Relaxed structures from a DFT study of Sn on Se's site in Sb2Se3 (Pnma)

They can include metastable forms and reference structures, such as a clean host or a free molecule. Learned potentials proposed many of the starting structures, and made any amorphous part.

A periodic cell (Sb24Se35Sn, charge +2, atomic moments summing to 1.2 μB), relaxed in r2SCAN+rVV10:
60
Lattice="0 0 -11.609 0 -11.9659 0 -12.0115 0 0" pbc="T T T"
Sb -4.224 -9.097 -11.264
Sb -4.234 -1.107 -11.283
Sb -4.185 -5.115 -11.149
Se -10.394 -4.93 -10.968
Se -10.4 -8.902 -10.941
Se -10.437 -0.949 -10.95
Se -6.659 -5.031 -10.217
Se -6.567 -9.058 -10.062
Se -6.595 -1.131 -10.145
Sb -11.589 -10.891 -9.588
Sb -11.603 -6.907 -9.609
Sb -11.613 -2.944 -9.603
Se -3.445 -11.087 -9.419
Se -3.439 -7.041 -9.376
Se -3.417 -3.112 -9.413
Sb -5.679 -10.968 -8.087
Se -9.413 -10.896 -7.998
Se -9.452 -6.886 -8.015
Se -9.446 -2.9 -8.025
Sb -5.592 -3.16 -7.883
Sb -5.59 -7.067 -7.763
Se -0.614 -8.872 -7.285
Se -0.647 -0.891 -7.317
Se -0.587 -4.883 -7.247
Se -4.399 -1.101 -6.581
Se -4.513 -9.109 -6.482
Se -4.388 -5.076 -6.422
Sb -10.266 -0.92 -6.271
Sb -10.259 -8.856 -6.214
Sb -10.217 -4.91 -6.216
Sb -1.722 -10.813 -5.364
Sb -1.701 -6.821 -5.327
Sb -1.681 -2.859 -5.325
Se -7.471 -7.185 -5.183
Se -7.385 -3.183 -5.161
Sn -7.939 -11.604 -4.467
Se -11.35 -10.876 -4.3
Se -11.319 -6.886 -4.295
Se -11.314 -2.872 -4.272
Sb -5.619 -1.481 -4.222
Sb -6.249 -5.217 -3.892
Sb -6.302 -9.084 -3.711
Se -2.471 -8.867 -3.532
Se -2.451 -4.873 -3.516
Se -2.447 -0.864 -3.527
Se -8.536 -9.074 -2.255
Se -8.476 -5.121 -2.299
Se -8.661 -0.907 -2.264
Sb -0.276 -4.86 -1.953
Sb -0.311 -8.85 -1.949
Sb -0.248 -0.88 -1.893
Se -5.304 -3.08 -1.605
Se -5.358 -11.057 -1.451
Se -5.336 -7.131 -1.539
Se -1.471 -10.831 -0.569
Se -1.474 -6.842 -0.595
Se -1.469 -2.877 -0.586
Sb -7.748 -7.056 -0.519
Sb -7.655 -3.171 -0.497
Sb -7.768 -11.083 -0.399

A periodic cell (Sb24Se35Sn), relaxed in r2SCAN+rVV10 with forces of up to 0.10 eV/Å left:
60
Lattice="0 0 -11.609 0 -11.9659 0 -12.0115 0 0" pbc="T T T"
Sb -4.246 -8.994 -11.191
Sb -4.244 -5.039 -11.193
Sb -4.255 -1.069 -11.225
Se -10.469 -4.96 -10.955
Se -10.454 -8.938 -10.912
Se -10.468 -0.976 -10.927
Se -6.651 -4.942 -10.1
Se -6.616 -1.056 -10.087
Se -6.571 -8.985 -9.979
Sb -11.646 -10.94 -9.572
Sb -11.67 -6.94 -9.604
Sb -11.657 -2.955 -9.568
Se -3.417 -3.042 -9.36
Se -3.461 -11.006 -9.344
Se -3.457 -6.985 -9.31
Se -9.463 -10.914 -7.986
Sb -5.683 -10.924 -8.017
Se -9.507 -6.909 -8.023
Se -9.492 -2.946 -8.032
Sb -5.614 -3.1 -7.924
Sb -5.611 -7.015 -7.761
Se -0.635 -8.9 -7.276
Se -0.714 -0.916 -7.313
Se -0.641 -4.903 -7.246
Se -4.434 -1.024 -6.544
Se -4.55 -9.048 -6.42
Se -4.445 -5.008 -6.377
Sb -10.269 -8.89 -6.207
Sb -10.258 -4.922 -6.233
Sb -10.292 -0.904 -6.216
Sb -1.742 -10.871 -5.378
Sb -1.747 -6.872 -5.317
Sb -1.735 -2.879 -5.316
Se -7.562 -7.165 -5.152
Se -7.536 -3.226 -5.171
Sn -7.885 -11.524 -4.642
Se -11.355 -10.907 -4.327
Se -11.365 -6.915 -4.288
Sb -5.775 -1.461 -4.321
Se -11.371 -2.913 -4.248
Sb -6.304 -5.193 -3.945
Sb -6.339 -9.146 -3.788
Se -2.496 -8.901 -3.529
Se -2.492 -4.909 -3.507
Se -2.452 -0.871 -3.518
Se -8.605 -0.797 -2.286
Se -8.518 -8.975 -2.198
Se -8.481 -5.058 -2.235
Sb -0.31 -4.875 -1.959
Sb -0.348 -8.87 -1.939
Sb -0.279 -0.889 -1.935
Se -5.354 -10.989 -1.404
Se -5.346 -7.021 -1.386
Se -5.293 -3.055 -1.434
Se -1.508 -10.857 -0.569
Se -1.514 -6.876 -0.592
Se -1.507 -2.882 -0.611
Sb -7.777 -7 -0.46
Sb -7.783 -11.01 -0.437
Sb -7.674 -3.076 -0.442

A periodic cell (Sb24Se35Sn), relaxed in r2SCAN+rVV10 with forces of up to 0.17 eV/Å left:
60
Lattice="0 0 -11.609 0 -11.9659 0 -12.0115 0 0" pbc="T T T"
Sb -4.231 -8.932 -11.201
Sb -4.22 -4.951 -11.215
Sb -4.263 -0.998 -11.194
Se -10.453 -9.043 -11.029
Se -10.487 -5.069 -11.017
Se -10.495 -1.077 -11.006
Se -6.669 -5.059 -10.164
Se -6.598 -8.954 -10.094
Se -6.602 -0.969 -10.02
Sb -11.67 -11.022 -9.699
Sb -11.67 -7.061 -9.674
Sb -11.692 -3.064 -9.666
Se -3.434 -6.949 -9.359
Se -3.462 -10.958 -9.346
Se -3.491 -3.011 -9.317
Se -9.522 -11.002 -8.082
Se -9.513 -7.02 -8.09
Se -9.536 -3.031 -8.093
Sb -5.692 -10.909 -8.012
Sb -5.622 -6.911 -7.86
Sb -5.663 -2.94 -7.779
Se -0.728 -9.006 -7.352
Se -0.703 -1.02 -7.357
Se -0.662 -5.019 -7.328
Se -4.442 -8.91 -6.532
Se -4.485 -4.943 -6.385
Se -4.638 -0.919 -6.408
Sb -10.326 -9.021 -6.286
Sb -10.289 -5.019 -6.305
Sb -10.324 -1.015 -6.286
Sb -1.808 -10.985 -5.469
Sb -1.765 -7.004 -5.398
Sb -1.784 -3.016 -5.396
Se -7.547 -6.931 -5.197
Se -7.604 -3.013 -5.186
Sn -8.025 -10.798 -4.856
Se -11.424 -11.005 -4.416
Se -11.406 -3.014 -4.35
Se -11.389 -7.022 -4.343
Sb -6.067 -8.865 -4.168
Sb -6.334 -4.959 -3.935
Sb -6.355 -1.031 -3.89
Se -2.501 -9.007 -3.601
Se -2.516 -5.004 -3.574
Se -2.539 -1.01 -3.602
Se -8.471 -9.244 -2.517
Se -8.491 -4.957 -2.217
Se -8.522 -1.057 -2.218
Sb -0.341 -8.984 -2.017
Sb -0.341 -4.985 -2.037
Sb -0.386 -1.002 -2.04
Se -5.295 -10.985 -1.47
Se -5.263 -6.938 -1.46
Se -5.336 -2.986 -1.392
Se -1.557 -10.962 -0.658
Se -1.526 -6.983 -0.669
Se -1.55 -2.989 -0.67
Sb -7.738 -10.971 -0.576
Sb -7.624 -6.872 -0.422
Sb -7.756 -2.994 -0.435

A periodic cell (Sb24Se35Sn), relaxed in r2SCAN+rVV10:
60
Lattice="0 0 -11.609 0 -11.9659 0 -12.0115 0 0" pbc="T T T"
Sb -4.221 -9.045 -11.204
Sb -4.223 -5.093 -11.212
Sb -4.231 -1.118 -11.248
Se -10.431 -4.946 -10.965
Se -10.418 -8.924 -10.92
Se -10.432 -0.96 -10.936
Se -6.626 -4.989 -10.117
Se -6.585 -1.105 -10.093
Se -6.553 -9.028 -10.005
Sb -11.609 -10.928 -9.575
Sb -11.636 -6.925 -9.619
Sb -11.621 -2.939 -9.586
Se -3.434 -11.055 -9.371
Se -3.389 -3.097 -9.382
Se -3.423 -7.031 -9.328
Sb -5.651 -10.967 -8.041
Se -9.425 -10.894 -7.989
Se -9.472 -6.885 -8.034
Sb -5.591 -3.147 -7.961
Se -9.455 -2.927 -8.043
Sb -5.579 -7.069 -7.785
Se -0.602 -8.881 -7.284
Se -0.612 -4.884 -7.256
Se -0.697 -0.897 -7.332
Se -4.394 -1.065 -6.588
Se -4.52 -9.097 -6.43
Se -4.421 -5.063 -6.396
Sb -10.237 -8.853 -6.213
Sb -10.226 -4.893 -6.25
Sb -10.268 -0.879 -6.229
Sb -1.704 -10.84 -5.398
Sb -1.716 -6.841 -5.33
Sb -1.704 -2.845 -5.34
Se -7.527 -7.232 -5.173
Se -7.495 -3.281 -5.183
Sn -7.81 -11.609 -4.652
Sb -5.691 -1.549 -4.352
Se -11.32 -10.888 -4.333
Se -11.333 -6.894 -4.299
Se -11.344 -2.892 -4.257
Sb -6.264 -5.254 -3.976
Sb -6.291 -9.198 -3.813
Se -2.459 -8.882 -3.541
Se -2.463 -4.887 -3.524
Se -2.424 -0.85 -3.533
Se -8.45 -5.1 -2.261
Se -8.573 -0.85 -2.302
Se -8.48 -9.031 -2.222
Sb -0.284 -4.86 -1.976
Sb -0.248 -0.873 -1.963
Sb -0.317 -8.86 -1.945
Se -5.275 -3.1 -1.457
Se -5.326 -11.041 -1.413
Se -5.313 -7.068 -1.41
Se -1.474 -10.845 -0.579
Se -1.481 -6.862 -0.6
Se -1.467 -2.865 -0.621
Sb -7.758 -11.053 -0.453
Sb -7.745 -7.048 -0.494
Sb -7.659 -3.119 -0.473

A periodic cell (Sb24Se35Sn, charge +4), relaxed in r2SCAN+rVV10:
60
Lattice="0 0 -11.609 0 -11.9659 0 -12.0115 0 0" pbc="T T T"
Se -10.347 -8.922 -11.033
Sb -4.059 -8.927 -11.01
Se -10.383 -4.903 -11.02
Sb -4.117 -1.092 -10.982
Sb -4.029 -5.076 -10.938
Se -10.432 -0.955 -10.936
Se -6.584 -5.131 -10.36
Se -6.555 -9.061 -10.281
Se -6.568 -1.082 -10.111
Sb -11.532 -6.92 -9.734
Sb -11.57 -10.822 -9.585
Sb -11.694 -2.999 -9.589
Se -3.414 -10.993 -9.289
Se -3.429 -7.037 -9.202
Se -3.428 -3.107 -9.242
Sb -5.744 -11.008 -8.059
Se -9.53 -2.893 -8.053
Se -9.421 -10.891 -7.986
Se -9.502 -6.899 -8.001
Sb -5.816 -3.072 -7.776
Sb -5.778 -7.051 -7.622
Se -0.713 -0.887 -7.401
Se -0.649 -8.865 -7.306
Se -0.701 -4.917 -7.333
Se -4.682 -1.035 -6.554
Se -4.567 -9.089 -6.486
Se -4.488 -5.036 -6.459
Sb -10.388 -0.9 -6.282
Sb -10.29 -8.866 -6.205
Sb -10.321 -4.848 -6.234
Sb -1.78 -10.729 -5.519
Sb -1.758 -2.974 -5.532
Se -7.588 -3.24 -5.398
Sb -1.787 -6.85 -5.298
Se -7.46 -7.04 -5.141
Sn -7.537 -0.628 -4.829
Se -11.463 -10.937 -4.376
Se -11.437 -2.857 -4.396
Se -11.393 -6.895 -4.296
Sb -6.258 -5.006 -3.911
Sb -6.22 -8.87 -3.628
Se -2.525 -8.895 -3.565
Se -2.499 -4.859 -3.573
Se -2.455 -0.895 -3.546
Sb -5 -1.051 -3.171
Se -8.516 -9.172 -2.387
Se -8.573 -1.098 -2.354
Se -8.471 -5.036 -2.333
Sb -0.318 -8.878 -2.033
Sb -0.293 -4.858 -2.043
Se -5.324 -7.151 -1.757
Sb -0.073 -0.874 -1.562
Se -5.204 -11.034 -1.493
Se -5.177 -3.097 -1.524
Se -1.455 -6.859 -0.679
Sb -7.737 -11.135 -0.587
Sb -7.699 -3.136 -0.58
Se -1.484 -2.871 -0.602
Se -1.467 -10.84 -0.54
Sb -7.693 -7.083 -0.537

A periodic cell (Sb24Se35Sn, charge +1, atomic moments summing to 0.6 μB), relaxed in r2SCAN+rVV10 with forces of up to 0.10 eV/Å left:
60
Lattice="0 0 -11.609 0 -11.9659 0 -12.0115 0 0" pbc="T T T"
Sb -4.238 -9.082 -11.266
Sb -4.261 -1.132 -11.302
Sb -4.236 -5.119 -11.217
Se -10.414 -8.886 -10.913
Se -10.427 -4.912 -10.949
Se -10.432 -0.935 -10.925
Se -6.655 -5.028 -10.166
Se -6.579 -9.05 -10.084
Se -6.614 -1.117 -10.141
Sb -11.584 -10.884 -9.556
Sb -11.632 -6.89 -9.59
Sb -11.626 -2.918 -9.577
Se -3.421 -3.122 -9.452
Se -3.447 -11.063 -9.425
Se -3.454 -7.059 -9.385
Sb -5.649 -10.973 -8.056
Se -9.399 -10.874 -7.976
Se -9.467 -6.862 -8.02
Sb -5.603 -3.167 -7.976
Se -9.458 -2.885 -8.013
Sb -5.591 -7.082 -7.788
Se -0.605 -8.853 -7.281
Se -0.609 -0.872 -7.279
Se -0.606 -4.862 -7.242
Se -4.368 -1.082 -6.674
Se -4.523 -9.116 -6.448
Se -4.427 -5.08 -6.447
Sb -10.25 -8.823 -6.206
Sb -10.228 -4.88 -6.215
Sb -10.22 -0.875 -6.211
Sb -1.69 -10.795 -5.343
Sb -1.713 -6.809 -5.321
Sb -1.683 -2.819 -5.312
Se -7.522 -7.229 -5.204
Se -7.456 -3.256 -5.184
Sn -7.603 -11.829 -4.501
Se -11.318 -10.859 -4.284
Se -11.33 -6.866 -4.292
Se -11.314 -2.859 -4.256
Sb -5.445 -1.741 -4.334
Sb -6.309 -5.257 -3.927
Sb -6.368 -9.156 -3.759
Se -2.463 -8.853 -3.519
Se -2.461 -4.857 -3.514
Se -2.407 -0.817 -3.508
Se -8.499 -5.115 -2.288
Se -8.64 -0.907 -2.274
Se -8.557 -9.049 -2.23
Sb -0.287 -4.843 -1.952
Sb -0.307 -8.831 -1.93
Sb -0.221 -0.847 -1.904
Se -5.38 -11.06 -1.47
Se -5.363 -7.118 -1.514
Se -5.345 -3.097 -1.513
Se -1.456 -10.814 -0.557
Se -1.484 -6.831 -0.59
Se -1.468 -2.846 -0.601
Sb -7.771 -7.062 -0.506
Sb -7.715 -3.128 -0.478
Sb -7.779 -11.062 -0.416

A periodic cell (Sb24Se35Sn), relaxed in r2SCAN+rVV10:
60
Lattice="0 0 -11.609 0 -11.9659 0 -12.0115 0 0" pbc="T T T"
Sb -4.257 -8.915 -11.189
Sb -4.247 -4.962 -11.205
Sb -4.253 -0.992 -11.239
Se -10.488 -5.016 -10.973
Se -10.471 -8.982 -10.934
Se -10.471 -1.03 -10.948
Se -6.656 -4.884 -10.118
Se -6.614 -1.002 -10.107
Se -6.587 -8.936 -9.99
Sb -11.657 -10.993 -9.607
Sb -11.695 -6.992 -9.619
Sb -11.673 -3.006 -9.6
Se -3.471 -10.969 -9.354
Se -3.426 -2.982 -9.362
Se -3.471 -6.934 -9.315
Se -9.512 -2.996 -8.051
Se -9.486 -10.964 -8.005
Sb -5.693 -10.892 -8.033
Se -9.528 -6.962 -8.043
Sb -5.625 -3.053 -7.927
Sb -5.636 -6.972 -7.779
Se -0.656 -8.956 -7.288
Se -0.657 -4.952 -7.261
Se -0.72 -0.965 -7.322
Se -4.458 -0.982 -6.536
Se -4.579 -9.002 -6.43
Se -4.464 -4.965 -6.389
Sb -10.272 -4.981 -6.255
Sb -10.286 -8.953 -6.218
Sb -10.312 -0.967 -6.238
Sb -1.774 -10.928 -5.399
Sb -1.765 -6.93 -5.347
Sb -1.755 -2.937 -5.326
Se -7.582 -7.11 -5.174
Se -7.561 -3.176 -5.187
Sn -7.949 -11.419 -4.678
Se -11.384 -10.952 -4.352
Se -11.387 -6.965 -4.309
Se -11.387 -2.964 -4.264
Sb -5.86 -1.363 -4.327
Sb -6.327 -5.142 -3.959
Sb -6.339 -9.083 -3.823
Se -2.516 -8.951 -3.55
Se -2.506 -4.958 -3.527
Se -2.473 -0.927 -3.529
Se -8.604 -0.753 -2.315
Se -8.518 -8.922 -2.215
Se -8.495 -5.014 -2.244
Sb -0.369 -8.919 -1.962
Sb -0.327 -4.925 -1.976
Sb -0.295 -0.937 -1.967
Se -5.283 -3.013 -1.459
Se -5.354 -10.935 -1.422
Se -5.343 -6.963 -1.385
Se -1.524 -10.908 -0.591
Se -1.538 -6.925 -0.613
Se -1.515 -2.927 -0.627
Sb -7.788 -10.954 -0.471
Sb -7.778 -6.949 -0.466
Sb -7.662 -3.021 -0.471

A periodic cell (Sb24Se35Sn, charge +2), relaxed in r2SCAN+rVV10 with forces of up to 0.14 eV/Å left:
60
Lattice="0 0 -11.609 0 -11.9659 0 -12.0115 0 0" pbc="T T T"
Sb -4.197 -1.068 -11.197
Sb -4.158 -8.926 -11.09
Sb -4.104 -4.923 -11.085
Se -10.415 -8.991 -11.039
Se -10.428 -5.025 -11.01
Se -10.424 -1.033 -11.022
Se -6.675 -5.089 -10.264
Se -6.612 -8.98 -10.16
Se -6.608 -1.021 -10.149
Sb -11.605 -10.988 -9.721
Sb -11.628 -7.008 -9.677
Sb -11.644 -3.01 -9.693
Se -3.443 -10.983 -9.363
Se -3.508 -6.982 -9.273
Se -3.519 -3.019 -9.312
Se -9.516 -2.988 -8.053
Se -9.485 -10.963 -8.043
Sb -5.66 -10.962 -7.995
Se -9.5 -6.995 -8.027
Sb -5.732 -7.001 -7.637
Sb -5.786 -2.986 -7.618
Se -0.701 -8.968 -7.316
Se -0.637 -4.971 -7.304
Se -0.74 -0.956 -7.349
Se -4.543 -0.975 -6.475
Se -4.556 -9.036 -6.447
Se -4.462 -4.957 -6.432
Sb -10.326 -8.978 -6.27
Sb -10.366 -1.024 -6.326
Sb -10.281 -5 -6.234
Sb -1.87 -10.916 -5.459
Sb -1.759 -6.922 -5.413
Sb -1.773 -2.959 -5.388
Se -7.48 -2.924 -5.191
Se -7.384 -7.012 -5.103
Sn -8.448 -11.116 -4.397
Se -11.504 -10.948 -4.357
Se -11.409 -6.972 -4.322
Se -11.405 -2.966 -4.329
Sb -6.293 -4.921 -3.879
Sb -6.127 -0.948 -3.795
Se -2.567 -8.931 -3.589
Se -2.52 -4.957 -3.568
Se -2.55 -0.969 -3.587
Sb -6.033 -8.842 -3.522
Se -8.452 -9.123 -2.424
Se -8.481 -4.991 -2.268
Se -8.456 -1.007 -2.345
Sb -0.403 -8.936 -2.005
Sb -0.357 -4.954 -2.034
Sb -0.384 -0.952 -2.044
Se -5.281 -7.002 -1.611
Se -5.293 -10.991 -1.507
Se -5.25 -3.057 -1.426
Se -1.538 -10.927 -0.622
Se -1.532 -6.923 -0.617
Se -1.517 -2.953 -0.632
Sb -7.653 -6.923 -0.458
Sb -7.666 -11.041 -0.404
Sb -7.629 -3.14 -0.394

A periodic cell (Sb24Se35Sn, charge +1, atomic moments summing to 0.6 μB), relaxed in r2SCAN+rVV10:
60
Lattice="0 0 -11.609 0 -11.9659 0 -12.0115 0 0" pbc="T T T"
Sb -4.207 -8.937 -11.182
Sb -4.188 -4.968 -11.16
Sb -4.213 -1.036 -11.196
Se -10.429 -8.994 -10.993
Se -10.454 -5.022 -10.988
Se -10.43 -1.037 -10.993
Se -6.675 -5.013 -10.182
Se -6.596 -8.976 -10.103
Se -6.594 -1.014 -10.1
Sb -11.623 -10.993 -9.693
Sb -11.659 -3.01 -9.661
Sb -11.654 -7.007 -9.648
Se -3.438 -10.974 -9.355
Se -3.475 -6.969 -9.317
Se -3.47 -3.012 -9.322
Se -9.489 -10.968 -8.022
Sb -5.647 -10.96 -7.995
Se -9.51 -6.988 -8.035
Se -9.518 -2.986 -8.047
Sb -5.658 -6.972 -7.753
Sb -5.664 -2.994 -7.751
Se -0.708 -8.967 -7.309
Se -0.651 -4.973 -7.293
Se -0.716 -0.967 -7.322
Se -4.541 -8.99 -6.444
Se -4.467 -4.974 -6.399
Se -4.546 -0.972 -6.44
Sb -10.285 -4.992 -6.254
Sb -10.341 -1.005 -6.274
Sb -10.327 -8.979 -6.25
Sb -1.841 -10.922 -5.434
Sb -1.764 -6.938 -5.38
Sb -1.773 -2.957 -5.365
Se -7.53 -3.028 -5.174
Se -7.503 -7.022 -5.146
Sn -8.259 -11.041 -4.535
Se -11.466 -10.955 -4.366
Se -11.402 -6.972 -4.31
Se -11.402 -2.972 -4.311
Sb -6.329 -5.005 -3.879
Sb -6.179 -1.083 -3.924
Sb -6.179 -8.943 -3.819
Se -2.531 -8.949 -3.567
Se -2.526 -0.965 -3.564
Se -2.52 -4.961 -3.547
Se -8.467 -9.059 -2.328
Se -8.468 -0.939 -2.331
Se -8.489 -5.006 -2.224
Sb -0.368 -8.938 -2.002
Sb -0.348 -4.947 -2.016
Sb -0.359 -0.958 -2.018
Se -5.288 -10.973 -1.479
Se -5.281 -6.972 -1.479
Se -5.274 -3.034 -1.437
Se -1.522 -10.925 -0.609
Se -1.524 -6.934 -0.625
Se -1.518 -2.943 -0.627
Sb -7.685 -10.998 -0.456
Sb -7.663 -6.954 -0.435
Sb -7.648 -3.087 -0.409

A periodic cell (Sb48Se71Sn, charge +1, atomic moments summing to 0.6 μB), relaxed in r2SCAN+rVV10:
120
Lattice="0 11.9659 11.609 0 11.9659 -11.609 -12.0115 0 11.609" pbc="T T T"
Se -0.666 10.986 -7.321
Se -0.64 14.953 -7.302
Sb -1.728 8.996 -5.35
Sb -1.758 12.966 -5.378
Sb -6.323 10.931 -3.852
Se -2.513 6.982 -3.562
Se -2.517 10.973 -3.552
Se -2.54 14.948 -3.559
Se -8.519 10.943 -2.271
Sb -0.366 2.99 -2.02
Sb -0.337 6.973 -2.006
Sb -0.324 10.965 -1.988
Sb -0.386 14.947 -1.975
Sb -0.375 18.937 -1.991
Se -5.351 8.959 -1.495
Se -5.355 12.955 -1.493
Se -5.363 16.897 -1.491
Se -1.523 4.991 -0.645
Se -1.515 8.962 -0.64
Se -1.543 12.949 -0.616
Se -1.561 16.947 -0.621
Se -1.539 20.954 -0.641
Sb -7.758 8.956 -0.497
Sb -7.76 12.944 -0.499
Sb -4.254 10.957 0.335
Sb -4.187 6.892 0.427
Sb -4.264 15.059 0.435
Sb -4.281 19.019 0.376
Se -10.461 10.973 0.615
Se -6.564 6.975 1.547
Se -6.6 10.955 1.493
Se -6.635 14.942 1.539
Sb -11.618 12.979 1.971
Se -3.42 4.941 2.216
Se -3.426 8.94 2.182
Se -3.478 12.961 2.228
Se -3.507 20.931 2.228
Se -3.56 17.003 2.269
Se -9.481 8.987 3.542
Sb -5.718 13.018 3.526
Sb -5.645 8.832 3.584
Se -9.449 12.965 3.582
Se -9.489 16.955 3.558
Sb -5.595 4.913 3.734
Sb -5.658 20.942 3.828
Sb -5.696 16.962 3.884
Se -0.654 6.971 4.319
Se -0.643 10.953 4.295
Se -0.65 14.961 4.281
Se -0.64 18.963 4.29
Se -4.392 10.952 4.944
Se -4.468 6.928 5.132
Se -4.446 2.924 5.153
Se -4.638 14.932 5.184
Se -4.478 18.963 5.206
Se -4.463 22.905 5.165
Sb -10.27 6.967 5.327
Sb -10.279 10.983 5.349
Sb -10.28 14.995 5.366
Sb -10.282 18.949 5.371
Sb -1.762 4.984 6.237
Sb -1.745 8.959 6.231
Sb -1.744 12.969 6.227
Sb -1.754 16.963 6.228
Se -7.542 0.931 6.403
Se -7.552 4.856 6.36
Se -7.539 8.783 6.355
Se -7.553 20.927 6.428
Se -7.593 16.954 6.459
Sn -7.769 12.4 7.022
Sb -5.671 10.448 7.186
Se -11.378 4.987 7.265
Se -11.349 8.989 7.3
Se -11.383 12.956 7.289
Se -11.389 16.946 7.295
Sb -6.32 6.825 7.611
Sb -6.339 2.907 7.729
Sb -6.427 14.971 7.847
Sb -6.37 18.931 7.773
Se -2.542 6.976 8.044
Se -2.485 11 8.044
Se -2.539 14.962 8.035
Se -8.677 11.214 9.227
Se -8.536 2.928 9.287
Se -8.494 6.922 9.285
Se -8.588 15.026 9.417
Se -8.54 18.947 9.37
Sb -0.324 10.973 9.637
Se -5.323 8.951 10.112
Se -5.402 12.956 10.117
Se -5.384 16.94 10.117
Sb -7.807 4.985 11.021
Se -1.519 12.974 10.986
Sb -7.818 12.921 11.131
Sb -7.678 8.903 11.171
Sb -7.757 16.924 11.196
Sb -4.284 10.951 11.994
Sb -4.281 14.855 11.967
Se -10.445 2.997 12.223
Se -10.452 6.975 12.213
Se -10.476 10.953 12.23
Se -10.493 14.958 12.243
Se -10.489 18.956 12.23
Se -6.732 7.016 12.972
Se -6.68 10.932 13.043
Se -6.626 14.947 13.108
Sb -11.635 4.992 13.565
Sb -11.647 8.97 13.583
Sb -11.662 12.953 13.584
Sb -11.675 16.964 13.591
Sb -11.657 20.954 13.596
Se -3.491 12.921 13.819
Se -9.489 16.959 15.138
Se -9.486 8.959 15.161
Se -9.49 12.951 15.151
Sb -5.644 12.94 15.396
Sb -10.272 10.964 16.95
Sb -10.285 14.952 16.946
Se -11.383 8.97 18.911
Se -11.372 12.978 18.879

A periodic cell (Sb48Se71Sn), relaxed in r2SCAN+rVV10:
120
Lattice="0 11.9659 11.609 0 11.9659 -11.609 -12.0115 0 11.609" pbc="T T T"
Se -0.711 10.98 -7.337
Se -0.654 14.961 -7.31
Sb -1.775 12.958 -5.432
Sb -1.737 8.997 -5.337
Sb -6.312 10.929 -3.793
Se -2.524 14.944 -3.555
Se -2.522 6.982 -3.531
Se -2.514 10.982 -3.55
Se -8.518 10.928 -2.231
Sb -0.351 2.998 -1.981
Sb -0.33 6.991 -2.005
Sb -0.324 10.975 -1.98
Sb -0.375 14.949 -1.961
Sb -0.349 18.937 -1.967
Se -5.35 12.955 -1.491
Se -5.359 16.914 -1.482
Se -5.327 8.952 -1.444
Se -1.508 5.004 -0.613
Se -1.502 8.99 -0.625
Se -1.536 12.954 -0.601
Se -1.544 16.933 -0.606
Se -1.527 20.933 -0.613
Sb -7.738 8.953 -0.466
Sb -7.73 12.946 -0.453
Sb -4.229 10.94 0.406
Sb -4.255 19.033 0.388
Sb -4.168 6.888 0.482
Sb -4.261 15.063 0.454
Se -10.467 10.966 0.65
Se -6.589 10.983 1.534
Se -6.633 14.943 1.547
Se -6.53 7.016 1.627
Sb -11.66 12.962 1.992
Se -3.395 4.975 2.307
Se -3.392 9.015 2.266
Se -3.461 12.988 2.261
Se -3.539 16.989 2.292
Se -3.488 20.91 2.266
Se -9.464 8.971 3.554
Se -9.474 12.964 3.581
Sb -5.695 12.991 3.567
Se -9.472 16.958 3.573
Sb -5.605 8.874 3.673
Sb -5.609 4.936 3.762
Sb -5.659 20.94 3.825
Sb -5.678 16.953 3.904
Se -0.636 6.986 4.331
Se -0.625 10.957 4.339
Se -0.64 14.955 4.324
Se -0.637 18.95 4.315
Se -4.395 11.01 5.054
Se -4.47 2.94 5.202
Se -4.45 6.977 5.196
Se -4.602 14.939 5.214
Se -4.475 18.942 5.231
Se -4.491 22.88 5.213
Sb -10.261 6.992 5.345
Sb -10.297 11.014 5.367
Sb -10.282 14.958 5.384
Sb -10.265 18.936 5.382
Sb -1.751 4.983 6.263
Sb -1.728 8.955 6.268
Sb -1.724 12.951 6.279
Sb -1.748 16.951 6.271
Se -7.545 4.923 6.423
Se -7.538 8.872 6.399
Se -7.532 0.935 6.462
Se -7.581 16.938 6.477
Se -7.542 20.902 6.479
Sn -7.901 12.625 6.872
Se -11.399 12.963 7.245
Se -11.373 4.986 7.317
Se -11.364 8.983 7.327
Sb -5.832 10.685 7.269
Se -11.372 16.942 7.308
Sb -6.298 6.91 7.649
Sb -6.324 2.937 7.762
Sb -6.311 14.951 7.787
Sb -6.344 18.906 7.766
Se -2.526 6.969 8.08
Se -2.488 10.979 8.087
Se -2.531 14.955 8.075
Se -8.6 11.317 9.182
Se -8.527 2.942 9.326
Se -8.477 6.958 9.331
Se -8.481 15.081 9.444
Se -8.489 18.922 9.424
Sb -0.32 10.967 9.653
Se -5.286 8.966 10.164
Se -5.336 12.992 10.189
Se -5.31 16.988 10.272
Sb -7.799 4.983 11.039
Se -1.518 12.964 11.006
Sb -7.801 12.975 11.073
Sb -7.636 8.902 11.233
Sb -7.706 16.94 11.274
Sb -4.267 10.981 12.06
Sb -4.249 14.892 12.052
Se -10.439 6.994 12.239
Se -10.448 10.973 12.238
Se -10.456 2.993 12.255
Se -10.474 14.957 12.262
Se -10.486 18.936 12.255
Se -6.704 7.024 13
Se -6.644 10.94 13.126
Se -6.579 14.975 13.227
Sb -11.626 4.999 13.595
Sb -11.621 8.984 13.6
Sb -11.632 12.953 13.603
Sb -11.668 16.948 13.622
Sb -11.647 20.938 13.631
Se -3.471 12.923 13.898
Se -9.464 8.974 15.187
Se -9.469 12.954 15.187
Se -9.479 16.953 15.168
Sb -5.647 12.938 15.426
Sb -10.255 10.967 16.993
Sb -10.272 14.957 16.981
Se -11.362 8.967 18.949
Se -11.349 12.97 18.934
